Simulation summary

Crystal  Symmetry  System  Method  Remark  Volume [Å³ per atom]  experiment
monoclinic lanthanum tantalate  -  [010] axis strained uniaxially by -0.5%  PET-OMAD-S (machine-learned potential)  doubtful: it relaxed to a cell whose proportions differ from the given one's by over 8%  14.5  unstrained LaTaO4 (P21/c): volume = 13.58 Å³/atom (diffraction)
MnFe2  C2/m, #12  -1.6% (010) biaxial strain  PBEsol  -  10.2  -
Ru4Cu3Al3  C2/m  +3% biaxial strain in the (001) plane  PBEsol  -  13.1  -
CrNaO2  R-3m, #166  under 10 GPa pressure  PBEsol  -  11.3  -
Mg2SnSiO6  R3, #146  -  MACE-MPA-0+D3(BJ) (machine-learned potential)  -  10.1  -
Li2TaNbO6  R3, #146  under 10 GPa pressure  PET-OMat-S (machine-learned potential)  -  10.4  -
Ni2In-type Cu2In  -  -  r²SCAN  -  14.9  -
C15 ZrV2  -  -  r²SCAN  -  16.5  volume = 17.01 Å³/atom (diffraction)